Calculated properties

Cr2Ti3C2N3 (space group I4mm) | PET-OMat-S (machine-learned potential) | volume 9 Å³/atom
Al3AsSeS2 (space group Cm) | rev-vdW-DF2 | formation energy -0.4 eV/atom
In2ZnGeO6 (space group R3), uniaxial strain ε = -2.4% along [0001] | r²SCAN | energy relative to the unstrained cell 3.970 meV/atom | uniaxial stress, positive in tension -4.408 GPa
MoW5Ta6 (space group Immm) | HSE06 | theoretical band gap 0.0 eV
Cu3MnTi4 (space group P4/mmm) | LDA | density of states within about 0.2 eV of the Fermi level 1.139 states/eV per atom | largest spin moment on one atom 0.000 μB
Zn3Co4Mg (space group P4/mmm) | GGA-PBEsol (remark: doubtful: the cell is unstable against strain in DFT) | bulk modulus 146 GPa
RhCaAs (space group P213), at 4 gigapascals | LDA | density of states within about 0.4 eV of the Fermi level 0.332 states/eV per atom
Ir5Sc4Y (space group P4/mmm) | GGA-PBEsol | elastic constant C44 81.00 GPa | Poisson's ratio (Hill average) 0.294 | longitudinal speed of sound in a polycrystal 4.847 km/s | transverse speed of sound in a polycrystal 2.616 km/s | elastic Debye temperature 339.4 K
PdTa (space group P4/mmm) | GGA-PBEsol (remark: without LO-TO splitting) | highest zone-center phonon frequency 182 cm-1
C10H8As3O6Ta (space group C2) | HISS | mean electron effective mass 0.95 m_e
Ni2Mg (space group Fd-3m) | EAM (force field) | bulk modulus 127 GPa
C2H6Zn (space group P21/c), at 2 gigapascals | PET-OMat-S+D3(BJ) (machine-learned potential) | volume 8 Å³/atom; vs experiment: C2H6Zn (P21/c) at ambient pressure: volume 10.61 Å³/atom (150 K, diffraction)
AlPtTcTi (space group F-43m) | r²SCAN | bulk modulus 223 GPa
BaAs3 (space group P21/c) | rMS-RPBEl (remark: doubtful: it includes the strain energy of another functional's geometry) | formation energy -0.7 eV/atom
GaAuSTe (space group Cc) | HSE06 | theoretical band gap 2.4 eV
Lu2YLa3O9 (space group P3m1) | HSE06+BSE | refractive index at 589 nm with excitons 2.149